formula, space group, case, method, remark, result, observed
CaCdPCl, Pmm2, -, HSE06, -, calculated band gap 0.63 eV, -
B1 AgF, -, -1% biaxial strain in the (110) plane, AM05, doubtful, mean density of states in a window of roughly ±0.2 eV centred on EF 0.188 states/eV per atom, -
rhombohedral KNbO3, R3m, -2% uniaxial strain along [11-20], PBE, -, "calculated direct gap Eg,dir 2.684 eV", -
AlBNSb, R3m, -, revPBE+D3(BJ), doubtful: it includes the strain energy of another functional's geometry, formation enthalpy -0.18 eV/atom, -
zinc titanium oxide ZnTiO3, Pna21, -1.5% biaxial strain in the (001) plane, PBE, -, b 5.011 angstrom; unit-cell edge length c 7.788 angstrom; ρ 5.211 g/cc; nearest-neighbor distance averaged over all atoms 1.894 angstrom; out-of-plane strain normal to (001) 1.491 %, unstrained ZnTiO3 (R-3): density 5.12 g/cm³ (298 K)
molybdenum chromium nitride Mo7CrN8, Cm, -0.5% biaxial strain in the (001) plane, PBE, -, longest Cr–X distance (X = first-shell neighbor) 2.210 angstrom; out-of-plane strain normal to (001) 0.323 %, -
LiNbO2, P63/mmc, -1% biaxial strain in the (0001) plane, PBE, -, strain-induced change in total energy 3.473 meV per atom; avg. in-plane stress (+ = tension) -5.352 GPa, -
cubic NbN, -, -, rev-vdW-DF2, without LO-TO splitting, maximum zone-center phonon frequency (no LO-TO splitting) 402 cm^-1, -
lead zirconium oxide PbZrO3, Pnma, -, PBE, -, volume 14.6 A^3/atom, "PbZrO3 (Pbam): volume 14.25 Å³/atom (300 K, diffraction)"
ZrSiC2, R3m, +0.75% uniaxial strain along [0001], HSE06@PBE, -, calculated band gap 1.80 eV, -
ordered ZnS0.5Te0.5, P3m1, -2.25% biaxial strain in the (11-20) plane, PBEsol, -, strain-induced change in total energy 8.588 meV per atom; avg. in-plane stress (+ = tension) -2.476 GPa, -
Sc2CO, R3m, -, PBE, -, calculated band gap 1.10 eV, -
In2Ga2SSe3, P3m1, -, GW (G₀W₀@PBE), -, "calculated direct gap Eg,dir 1.434 eV", -
magnesium copper oxide MgCuO2, P-6m2, -, r²SCAN, -, mean density of states in a window of roughly ±0.2 eV centred on EF 0.434 states/eV per atom; mean carrier speed at the Fermi energy 3.006 10⁵ m/s, -
orthorhombic FeS2, -, +1% biaxial strain in the (001) plane, GW (G₀W₀@PBE), -, calculated band gap 0.70 eV, -
Ba2ZrSnO6, P4/mmm, +1.2% biaxial strain in the (001) plane, PBEsol, -, static relative permittivity 38.8, -
ZnSbS, Pnma, -, r²SCAN, -, formation enthalpy -0.36 eV/atom, -
potassium tantalum niobium oxide K2TaNbO6, P4mm, -1% biaxial strain in the (001) plane, GW (G₀W₀@PBE), -, "calculated direct gap Eg,dir 3.763 eV", -
AlBP2, R3m, -, PBE, without LO-TO splitting, maximum zone-center phonon frequency (no LO-TO splitting) 697 cm^-1, -
wurtzite CdS, P63mc, -, PBE0@PBE, -, calculated band gap 2.85 eV, "band gap 2.42 eV (wurtzite, at Γ)"
rubidium scandium copper nitride RbScCuN2, P-4m2, +5.4% shear strain between [100] and [001], PBE, -, mean density of states in a window of roughly ±0.2 eV centred on EF 0.525 states/eV per atom; spin polarisation near the Fermi level 22.68 %; maximum local spin moment 0.221 μB; strain-induced change in total energy 0.335 meV per atom; τ 0.103 GPa, -
Hg2Sb2Te5, P-3m1, -, PBE+D3(BJ), -, formation enthalpy -0.11 eV/atom, -
ordered Zr0.5Ti0.5O2, R-3m, -, mBJ, -, calculated band gap 2.83 eV, "Zr0.5Ti0.5O2 (alloy, Pbcn): band gap 3.65 eV (diffuse reflectance at room temperature)"
PbSrRu2O6, Imm2, -, SevenNet-0 (machine-learned potential), without LO-TO splitting, maximum zone-center phonon frequency (no LO-TO splitting) 508 cm^-1, -
cobalt oxide Co3O4, Fd-3m, -0.75% biaxial strain in the (111) plane, PBEsol, not the ground state, net magnetization 0.43 μB/atom, -
ZrReS2Te2, P-6m2, at 2 GPa, LDA, -, mean density of states in a window of roughly ±0.2 eV centred on EF 0.933 states/eV per atom, -
Zn5S3SeTe, R3m, -, LDA, doubtful: the gap is so narrow that the bands may be inverted, electron effective mass m* 0.11 m_0, -
ReSSe, P-1, -, LDA, -, hole effective mass mh* harmonically averaged over directions 1.004 m_0, -
Ti3AlB, Pm-3m, -, PBE, -, volume 15.6 A^3/atom, -
AgNiSn2, P-3m1, -, vdW-DF, -, formation enthalpy 0.04 eV/atom, -
zirconium tungsten silicide ZrWSi2, Pmmm, -, PBE, -, volume 16.2 A^3/atom, -
intermetallic RuAg4, P-1, -, PBE, not the ground state, mean density of states in a window of roughly ±0.4 eV centred on EF 0.799 states/eV per atom; maximum local spin moment 1.244 μB, -